SevenNet-0 (machine-learned potential) gives Y₃Tl [#221] (+1.5% (111) biaxial strain, out-of-plane dimension fixed) (remark: without LO-TO splitting) a highest-frequency Γ mode without LO–TO splitting of 123 1/cm.

HSE06 predicts that Sr2S3 [P-1] has a density of 3.455 g/cm³, a mean distance to the closest neighbouring atom of 2.660 angstrom, an a of 4.470 angstrom, a lattice constant b of 5.002 angstrom, a c of 6.106 angstrom and a mean distance between the S site and its first-shell neighbors of 2.468 angstrom.

PBEsol predicts that Cu₃IrZn₈ [#221] has a density of states N(E) averaged over approximately EF ± 0.4 eV of 0.366 states/eV per atom.

vdW-DF2 predicts that H5NCl2 [Imm2] has a bulk modulus B0 of 16 GPa.

PET-OMat-S (machine-learned potential) gives MgLi₂SiS₄ [#121] an arithmetic mean of the Voigt and Reuss shear moduli of 20.85 GPa, a polycrystalline Young's modulus (Hill) of 54.10 GPa, a C11 of 68.47 GPa, a C12 of 40.75 GPa, a C13 of 32.02 GPa and a C33 of 57.57 GPa.

r2SCAN predicts that Sn₂Ge₂Si₃ [#160] has a heat of formation of 0.11 eV per atom.

vdW-DF3-opt1 gives rock-salt mercuric selenide [#225] a heat of formation of -0.08 eV per atom. In the lab, HgSe (F-43m) shows a formation enthalpy of -59.5 kJ/mol (298 K).

r2SCAN gives Zr₄As₃O [#65] a mean atomic volume of 18.4 Å³ per atom.

rMS-RPBEl gives ZrS₃ (zirconium trisulphide) [#63] (at p = 3 GPa) a mh* (harmonic average over directions) of 1.857 m_e. Experimentally, ZrS3 (P21/m) at ambient pressure has a hole mass of 0.49 m_e (along a, nano-ARPES).

GW (G₀W₀@HSE06) predicts that vacancy-ordered double perovskite Rb2PtCl6 [Fm-3m] has a computed energy gap of 4.80 eV.

r2SCAN predicts that Hf2TiTaO8 [C2/m] has a heat of formation of -3.52 eV per atom.

r2SCAN predicts that ordered Hf₀.₅Zr₀.₅GeO₄ [#8] has a mean atomic volume of 12.9 Å³ per atom.

r2SCAN predicts that Rh4CuZnGa2 [P4/mmm] has a density of states N(E) averaged over approximately EF ± 0.2 eV of 0.547 states/eV per atom.

GW (G₀W₀@PBE) gives MgCd₂Zn₃S₆ [#156] ((112̄0) biaxial strain, ε = +2%) a computed direct band gap of 2.282 eV.

PBEsol gives Ru5Sn2Si [I4/mmm] (remark: doubtful) a magnetization M of 0.15 μB per atom.

DD-RSH-CAM predicts that CaSeF6 [C2/m] has a computed energy gap of 8.64 eV.

HISS gives Sr2AuCuP2 [P-6m2] (remark: doubtful) a computed direct band gap of 0.664 eV.

SevenNet-0 (machine-learned potential) predicts that V₂NbCu₃ [#123] has a bulk modulus B0 of 140 GPa.

r2SCAN predicts that Pb2YNbO6 [C2/m] (+2.4% biaxial strain in the (001) plane, other dimensions held) has a computed energy gap of 2.55 eV.

Stillinger-Weber (force field) predicts that ordered CdS₀.₂Se₀.₂Te₀.₆ [#160] has a mean atomic volume of 30.7 Å³ per atom.

PET-OMAD-S (machine-learned potential) gives Pd₆InSb [#123] an arithmetic mean of the Voigt and Reuss shear moduli of 60.02 GPa, a polycrystalline Young's modulus (Hill) of 160.7 GPa, a C11 of 254.1 GPa, a C12 of 107.9 GPa, a C13 of 135.4 GPa and a C33 of 227.1 GPa.

r2SCAN predicts that TiPdPb [F-43m] has a mean atomic volume of 20.6 Å³ per atom.

r2SCAN+rVV10 gives FeSn2 [I4/mcm] (-1.6% biaxial strain in the (001) plane) a computed energy gap of 0.00 eV.

r2SCAN predicts that Zn2SeS [Pmc21] has a mean atomic volume of 21.1 Å³ per atom.

PET-OMat-S (machine-learned potential) gives NbMo₄Co [#216] (in the NbFe₄Co lattice) a bulk modulus B0 of 586 GPa.

PET-OMAD-S (machine-learned potential) predicts that Hf₃Nb₃Pt₂ [#25] (-4.5% strain applied along the [010] axis) has a mean atomic volume of 17.5 Å³ per atom.

HSE06 gives Sc₂AsBi [#123] a heat of formation of -1.13 eV per atom.

r2SCAN predicts that Ta2IrNi8 [C2/m] has a d_min(Ni–first shell) of 2.459 angstrom and a longest Ni–X distance (X = first-shell neighbor) of 2.667 angstrom.

HSE06 predicts that AlPd₆Te [#123] (in the ScPd₆Te lattice) has a density of states N(E) averaged over approximately EF ± 0.2 eV of 0.299 states/eV per atom, an arithmetic mean of the Voigt and Reuss shear moduli of 37.48 GPa, a polycrystalline Young's modulus (Hill) of 102.4 GPa, a C11 of 171.0 GPa, a C12 of 111.9 GPa and a C13 of 103.5 GPa.

PBEsol+DMFT predicts that Ta₂WVTe₈ [#156] ((0001) biaxial strain, ε = -1.6%) has a largest paramagnetic-state d-shell local moment at long times of 0.804 Bohr magnetons, a maximum short-time (τ = 0) d-shell moment of 2.021 Bohr magnetons and a m*/m_band of 1.319.

r2SCAN+D3(BJ) gives 1T-NbTe2 [P-3m1] an a of 3.688 angstrom, a c of 6.861 angstrom, a density of 7.153 g/cm³, a mean distance to the closest neighbouring atom of 2.796 angstrom, a d_min(Nb–first shell) of 2.796 angstrom and a longest Nb–X distance (X = first-shell neighbor) of 2.796 angstrom. Experimentally, NbTe2 (P-3m1) has a = 3.66 Å (nanostructure). Experimentally, NbTe2 (hexagonal) has a density of 7.62 g/cm³.

optB88-vdW gives C₃H₆N₆O₅ [#14] (at p = 3 GPa) (remark: doubtful) an electron band mass of 6.55 m_e.